Calculated properties

Formula	Space group	System	experiment	Method	Remark	Result
Sc9Al3N2	P-3m1	-	-	LDA	-	DOS near EF (about ±0.4 eV) 0.781 states/eV per atom
HfTaSe3Te	Pm	-	-	rVV10	-	DOS near EF (about ±0.4 eV) 0.466 states/eV per atom
Zr4Cu3Ni5Sn4	P-43m	-	-	PBEsol	-	DOS near EF (about ±0.4 eV) 0.353 states/eV per atom
Ir8Ni3	C2/m	under 7.5 GPa	-	rev-vdW-DF2	-	DOS near EF (about ±0.4 eV) 1.170 states/eV per atom
WSn3S2Se6	P3m1	-	-	r2SCAN	-	DOS near EF (about ±0.4 eV) 0.183 states/eV per atom
HfTiAg10	I4/mmm	-1% strain applied along the [001] axis	-	BEEF-vdW	-	DOS near EF (about ±0.4 eV) 0.582 states/eV per atom
BaSrCa2Zn4Ge4	C2/m	-	-	LDA	-	DOS near EF (about ±0.4 eV) 0.217 states/eV per atom
Ba3Sc2HfO9	P-3m1	biaxial ε∥ = +1%, (0001) plane	-	vdW-DF-cx	-	DOS near EF (about ±0.4 eV) 0.800 states/eV per atom; E(ε) − E(0) 1.957 meV/atom; mean in-plane stress σ∥ (positive = tensile) 2.370 GPa
Nb4MoSi3C8	P3m1	biaxial ε∥ = +1.6%, (0001) plane	-	SOGGA	doubtful: the average over energy may be far from the value at the Fermi level itself, and can even change the other way	DOS near EF (about ±0.4 eV) 0.466 states/eV per atom
Au2InPd7Sn2	Cm	under 20 GPa	-	v2-sregTM	-	DOS near EF (about ±0.4 eV) 0.373 states/eV per atom
Pd2Pt13	P-1	-	-	PBEsol	-	DOS near EF (about ±0.4 eV) 1.526 states/eV per atom
Ga5AlN3As3	P3m1	biaxial ε∥ = +2.4%, (0001) plane	-	PBEsol	-	DOS near EF (about ±0.4 eV) 0.116 states/eV per atom; E(ε) − E(0) 10.78 meV/atom; mean in-plane stress σ∥ (positive = tensile) 4.329 GPa
CrAu4	I4/m	120° spin spiral	CrAu4 (Au4X structure, I4/m): ordered moment = 3.2 μB (for Cr, literature magnetic measurement)	LDA	-	DOS near EF (about ±0.4 eV) 0.514 states/eV per atom; max. atomic spin moment ms 3.274 μ_B; E − E(FM start) -19.33 meV per Cr atom
CoAuCuBi3	P-3m1	under 1.5 GPa	-	r2SCAN	-	DOS near EF (about ±0.4 eV) 0.587 states/eV per atom
Ba3La6CoNi2	P-31m	-	-	vdW-DF-cx	-	DOS near EF (about ±0.4 eV) 1.175 states/eV per atom
Hf3TiRh4Si4	Pm	-	-	HSE12	-	DOS near EF (about ±0.4 eV) 0.455 states/eV per atom
Y6NbO12	R-3	-	-	PBEsol	-	DOS near EF (about ±0.4 eV) 0.551 states/eV per atom
CoRh3Bi4P4	P1	-	-	PBEsol	doubtful: the average over energy may be far from the value at the Fermi level itself, and can even change the other way	DOS near EF (about ±0.4 eV) 0.263 states/eV per atom
Hf5TiC2N4	C2/m	-	-	LDA	-	DOS near EF (about ±0.4 eV) 0.286 states/eV per atom
Cu10AlIn	P-62m	+2% biaxial strain in the (0001) plane, other dimensions held	-	PBEsol	-	DOS near EF (about ±0.4 eV) 0.294 states/eV per atom; E(ε) − E(0) 9.455 meV/atom; mean in-plane stress σ∥ (positive = tensile) 6.215 GPa
TaNb2Mo13	P4/mmm	-	-	OFR2	doubtful	DOS near EF (about ±0.4 eV) 0.485 states/eV per atom
TaNb5C3Te6	Cm	-	-	r2SCAN	-	DOS near EF (about ±0.4 eV) 0.293 states/eV per atom
LuGa3	I4/mmm	-	-	r2SCAN	-	DOS near EF (about ±0.4 eV) 0.436 states/eV per atom
La2Cr3Si	P63/mmc	-	-	rev-vdW-DF2	-	DOS near EF (about ±0.4 eV) 1.211 states/eV per atom
WSi2 (tungsten disilicide)	Pnma	under biaxial strain of +1.6% in the (001) plane, other dimensions fixed	-	HSE06	-	DOS near EF (about ±0.4 eV) 0.068 states/eV per atom; E(ε) − E(0) 11.18 meV/atom; mean in-plane stress σ∥ (positive = tensile) 7.703 GPa
TiPdGe	Pnma	-	-	LDA	-	DOS near EF (about ±0.4 eV) 0.452 states/eV per atom
NiPtCu6	P4/nmm	-	-	SG4	-	DOS near EF (about ±0.4 eV) 0.430 states/eV per atom
Hf3Ta2WN6	P3m1	-	-	SOGGA	-	DOS near EF (about ±0.4 eV) 0.322 states/eV per atom
Zr5TaRu8Ga2	P2/m	-	-	HSE06	-	DOS near EF (about ±0.4 eV) 0.224 states/eV per atom
Fe14CoCd	Cmmm	+2.4% biaxial strain in the (001) plane	-	r2SCAN	-	DOS near EF (about ±0.4 eV) 0.626 states/eV per atom; spin polarization near EF -57.49 %; max. atomic spin moment ms 2.826 μ_B; mean in-plane stress σ∥ (positive = tensile) 6.605 GPa
W7Co6	R-3m	+2.4% biaxial strain in the (10-10) plane	-	r2SCAN+SOC	-	DOS near EF (about ±0.4 eV) 0.865 states/eV per atom
Sn3Si4C2Ge5	R3m	-	-	rSCAN	-	DOS near EF (about ±0.4 eV) 0.147 states/eV per atom